RhMnCaP2 [I-4m2] by mBEEF → volume 15.7 A^3/atom
CuPtW [P-6m2] by DFT-PBEsol → orientationally averaged ρλ figure of merit 10.83 10⁻¹⁶ Ω m², ρλ figure of merit for basal-plane transport 15.18 10⁻¹⁶ Ω m², c-axis resistivity scaling figure of merit (ρ_0λ) 6.891 10⁻¹⁶ Ω m², ν (Hill average) 0.314, polycrystalline longitudinal sound velocity 5.010 km s⁻¹, transverse elastic wave velocity in the polycrystal 2.610 km s⁻¹
Hg2MgTe3 [Imm2], at 2 gigapascals by DFT-r2SCAN → calculated band gap 0.73 eV
chalcopyrite SnMgP2, uniaxially strained by +3.6% along [110] by DFT-PBEsol (remark: doubtful) → mean high-frequency relative permittivity 9.550, directionally averaged long-wavelength refractive index 3.090
AlCoIrNi [Pmmm] by DFT-r2SCAN (remark: doubtful) → E_form -0.36 eV/atom
lithium indium telluride [P-3m1], uniaxially strained by +1.5% along [11-20] by DFT-PBEsol → lowest zone-centre optic mode frequency (negative when imaginary) 85.91 cm^-1
Ga2In5P5As2 [R3m], at 1 gigapascals by mTASK → calculated band gap 1.18 eV
Pd2P4S11O [P2] by DFT-PBEsol → volume 20.8 A^3/atom
AlGa3As2Sb2 [P3m1] by DFT-HSE06 → volume 25.9 A^3/atom
RbHI2 [I4/mcm] by DFT-HSE06 → calculated band gap 4.71 eV
xenotime-type lutetium phosphate, uniaxially strained by -3% along [001] by optB88-vdW → calculated band gap 6.32 eV [experiment: unstrained LuPO4 (I41/amd): optical gap 8.6 eV (host exciton creation energy)]
BiBa [P-6m2] by DFT-r2SCAN → E_form -1.08 eV/atom